{"formula": "L10 CuNi (110) surface", "sg": "P4/mmm, tetragonal", "case": "15.7 Å film", "xc": "rev-vdW-DF2", "work function [eV]": 5.2}
{"formula": "BeSnAs₂ (112̄0) surface", "sg": "R3m, rhombohedral", "case": "5.9 Å film", "xc": "LDA", "work function [eV]": 5.4}
{"formula": "Pd", "case": "film with its surfaces parallel to the (311) planes, about 10 Å thick, with Fe for the outermost Pd", "xc": "PBEsol", "work function [eV]": 4.3}
{"formula": "Ga (100) surface", "sg": "Cmce, orthorhombic", "case": "9.1 Å film", "xc": "BLYP", "work function [eV]": 3.9, "experiment": "Ga (Cmce): work function 4.2 eV (metallic)"}
{"formula": "AuCuSn₂ (010) surface", "sg": "Imm2, orthorhombic", "case": "5.3 Å film", "xc": "PBEsol", "work function [eV]": 4.4}
{"formula": "IrGa₃ (100) surface", "sg": "P4₂/mnm, tetragonal", "case": "16.2 Å film", "xc": "r2SCAN", "work function [eV]": 4.8}
{"formula": "AgZr2", "sg": "I4/mmm", "case": "(001) surface, 12.1 Å film", "xc": "PBE", "work function [eV]": 3.7}
{"formula": "HfZrTiN3", "sg": "Imm2", "case": "(010) surface, 8.9 Å film", "xc": "PBEsol", "work function [eV]": 2.4}
{"formula": "NbW (010) surface", "sg": "Cmmm, orthorhombic", "case": "6.8 Å film", "xc": "PBEsol+SOC", "work function [eV]": 4.8}
{"formula": "D019 MoCo₃ (101̄0) surface", "sg": "P6₃/mmc, hexagonal", "case": "8.8 Å film", "xc": "r²SCAN+rVV10", "remark": "doubtful", "work function [eV]": 4.6}
{"formula": "TiSi (010) surface", "sg": "Cmmm, orthorhombic", "case": "10.5 Å film", "xc": "r2SCAN", "work function [eV]": 3.6}
{"formula": "SrFe2As2", "case": "(101) film, about 8 Å thick", "xc": "r2SCAN", "remark": "doubtful", "work function [eV]": 3.5}
{"formula": "TiSeTe", "sg": "P3m1, trigonal", "case": "2D sheet, 2 layers", "xc": "LDA", "remark": "doubtful", "work function [eV]": 5.1}
{"formula": "La₃Pb₇ (100) surface", "sg": "Cmmm, orthorhombic", "case": "4.8 Å film", "xc": "PBE", "work function [eV]": 3.4}
{"formula": "L10 NiZn (110) surface", "sg": "P4/mmm, tetragonal", "case": "5.8 Å film", "xc": "PBE", "work function [eV]": 4.5}
{"formula": "C40 TaGe₂ (0001) surface", "case": "11.2 Å film", "xc": "PBEsol", "work function [eV]": 4.4}
{"formula": "IrPd₂NiGe₂ (100) surface", "sg": "P4/nmm, tetragonal", "case": "7.4 Å film", "xc": "PBEsol", "work function [eV]": 4.8}
{"formula": "SnCuO2", "sg": "P4mm", "case": "sheet, 2 layers", "xc": "PBE+D3(BJ)", "work function [eV]": 5.2}
{"formula": "6R-TaS₂", "case": "2D sheet, 1 layer", "xc": "PBE", "work function [eV]": 5.1, "experiment": "TaS2 (P63/mmc): work function 5.6 eV"}
{"formula": "AgInSn (112̄0) surface", "sg": "P3m1, trigonal", "case": "6.8 Å film", "xc": "PBEsol", "work function [eV]": 4.2}
{"formula": "ZrTaC₂ (112̄0) surface", "sg": "R3̄m, rhombohedral", "case": "6.4 Å film", "xc": "PBEsol", "work function [eV]": 3.7}
{"formula": "Zr₃CN₂ (101̄0) surface", "sg": "P3̄m1, trigonal", "case": "11.3 Å film", "xc": "RPBE", "work function [eV]": 3.4}
{"formula": "InAlAsSb (112̄0) surface", "sg": "R3m, rhombohedral", "case": "7.9 Å film", "xc": "WC", "work function [eV]": 4.0}
{"formula": "HfZr2N3", "sg": "Immm", "case": "(001) surface, 9.6 Å film", "xc": "optB86b-vdW", "work function [eV]": 3.1}
{"formula": "W₂Ta (101̄0) surface", "sg": "P3̄m1, trigonal", "case": "15.8 Å film", "xc": "WC", "work function [eV]": 4.3}
{"formula": "Fe₅Co₂ (110) surface", "sg": "C2/m, monoclinic", "case": "3.8 Å film", "xc": "PBEsol", "work function [eV]": 4.6}
{"formula": "CoCu (112̄0) surface", "sg": "P6̄m2, hexagonal", "case": "8.7 Å film", "xc": "PBE", "work function [eV]": 4.5}
{"formula": "OsRuAl₄ (100) surface", "sg": "C2/m, monoclinic", "case": "16.7 Å film", "xc": "MS2", "work function [eV]": 3.1}
{"formula": "Co₃Mn (111) surface", "sg": "Pm3̄m, cubic", "case": "3.9 Å film", "xc": "PBE", "remark": "doubtful", "work function [eV]": 4.8}
{"formula": "SrAgCuSi (112̄0) surface", "sg": "R3m, rhombohedral", "case": "6.3 Å film", "xc": "PBEsol", "work function [eV]": 1.9}
{"formula": "Ru", "case": "film with its surfaces parallel to the (101̄0) planes, about 9 Å thick, with Mo for the outermost Ru", "xc": "PBE", "work function [eV]": 4.2}
{"formula": "ThPdSn (110) surface", "sg": "F4̄3m, cubic", "case": "7.1 Å film", "xc": "r2SCAN", "work function [eV]": 3.5}